Computed values

MgGeNAs (space group P3m1) by MACE-MPA-0 (machine-learned potential) -> cell volume per atom 18 Å³ per atom
Al$_3$Ga$_5$As$_8$ (space group P3m1, No. 156), P3m1 ordering, 12% unlike pairs by PBE -> calculated band gap 0.5 eV
Al4PAs3 (space group P-43m), +1% uniaxial strain along [001] by GW (G0W0 from PBE) -> calculated min. direct gap 1.851 eV
willemite-II silicon nitride (space group I$\bar{4}$3d, No. 220), (110)-plane biaxial strain: -1.5% by PET-OMAD-S+D3(BJ) (machine-learned potential) -> elastic strain energy 7.494 meV per atom, average of the two in-plane principal stresses (tension taken as positive) -8.583 GPa
Cd$_2$SSe (space group P3m1, No. 156) by PBE -> calculated band gap 0.6 eV
InAuPd$_2$ (space group Fm$\bar{3}$m, No. 225), at 10 GPa by PBEsol -> calculated band gap 0.0 eV
Hf$_8$C$_5$ (space group R$\bar{3}$m, No. 166), at the lattice parameters of Ti$_8$C$_5$ by PBE (remark: doubtful: the average over energy may be far from the value at the Fermi level itself, and can even change the other way) -> density of states N(E) averaged over approximately E$_F$ ± 0.4 eV 0.360 states/eV per atom
ZrTaCSi (space group R3m) by PBE -> density of states N(E) averaged over approximately E$_F$ ± 0.2 eV 0.637 states/eV per atom, mean Fermi velocity ⟨v$_F$⟩ 4.029 10⁵ m/s
CrB-type SrSi (space group Cmcm) by PW91 -> cell volume per atom 28 Å³ per atom; vs experiment: volume 27.64 Å³/atom (diffraction)
AgNbO3 (space group R-3), on the lattice of NaNbO3 by HSE06@PBE -> calculated min. direct gap 4.244 eV; vs experiment: AgNbO3 (Pbcm): optical gap 2.8 eV (roughly, at an unstated temperature, by optical absorption, on a polycrystal)
PbSi$_3$C$_4$ (space group P3m1, No. 156) by PBEsol -> E$_{form}$ 0.4 eV atom⁻¹
PbSi$_5$N$_8$ (space group R$\bar{3}$m, No. 166) by GFN1-xTB (tight binding) -> G$_H$ 157.1 GPa, Hill Young's modulus E$_H$ 377.1 GPa, elastic stiffness c11 422.1 GPa, elastic stiffness c12 97.28 GPa, elastic stiffness c13 106.4 GPa
Si$_5$Ge$_7$ (space group Cm, No. 8), at 1 GPa by PBEsol -> a 14.59 Å, lattice constant b 3.913 Å, length of lattice vector c 9.362 Å, ρ$_{calc}$ 4.195 g/cm^3, mean nearest-neighbour distance 2.389 Å, distance from silicon to the closest atom in its first coordination shell 2.368 Å
defect chalcopyrite CdAl2Te4 (space group I-4) by PBE -> a 6.284 Å, length of lattice vector c 11.94 Å, ρ$_{calc}$ 4.768 g/cm^3, mean nearest-neighbour distance 2.691 Å, distance from cadmium to the closest atom in its first coordination shell 2.874 Å, longest Cd bond length in the first coordination shell 2.874 Å; vs experiment: a = 6.011, c = 12.21 Å (defect chalcopyrite, 298 K, structure uncertain), density 5.1 g/cm³ (defect chalcopyrite, structure uncertain)
TiHfPb$_2$O$_6$ (space group Fm$\bar{3}$m, No. 225) by PBEsol -> lowest zone-center optical phonon frequency (negative if imaginary) -136.2 1/cm
beta-brass (CuZn) (space group Pm-3m) by LDA -> density of states N(E) averaged over approximately E$_F$ ± 0.2 eV 0.245 states/eV per atom
AgPtRu$_2$ (space group P3m1, No. 156), at 12 GPa by AM05 -> density of states N(E) averaged over approximately E$_F$ ± 0.4 eV 0.667 states/eV per atom
shandite In$_2$Co$_3$S$_2$, under +1.5% shear between [0001] and [11$\bar{2}$0] by PBEsol -> density of states N(E) averaged over approximately E$_F$ ± 0.2 eV 0.718 states/eV per atom, elastic strain energy 0.534 meV per atom, τ$_{shear}$ 0.762 GPa
Bi$_2$Te$_2$Se, isolated sheet, isotropic in-plane strain of +1.6% by WC -> conduction-band effective mass 0.08 m_0
MnAu (space group Pm$\bar{3}$m, No. 221) by BLYP (remark: not the ground state) -> density of states N(E) averaged over approximately E$_F$ ± 0.2 eV 0.554 states/eV per atom, mean Fermi velocity ⟨v$_F$⟩ 6.721 10⁵ m/s, spin polarisation in the vicinity of the Fermi level -44.39 %, max. atomic spin moment m$_s$ 4.111 μ_B; vs experiment: MnAu (CsCl type, tetragonally distorted at room temperature, P4/mmm): ordered moment 4.6 μB (for Mn, extrapolated to 0 K)
Ni$_5$CoFeMn (space group Pmm2, No. 25), (001)-plane biaxial strain: -0.5% by MEAM (force field) -> elastic strain energy 0.443 meV per atom, average of the two in-plane principal stresses (tension taken as positive) -1.273 GPa
Sn$_3$Pb$_4$Se$_7$ (space group R$\bar{3}$m, No. 166) by MACE-MPA-0 (machine-learned potential) -> incompressibility 45 GPa
Ru$_3$Mo (space group P3m1, No. 156), +2% [0001] uniaxial strain by r2SCAN -> calculated band gap 0.0 eV
Sc2In2YAlN6 (space group Cm) by PET-OMat-S (machine-learned potential) -> G$_H$ 43.83 GPa, Hill Young's modulus E$_H$ 117.8 GPa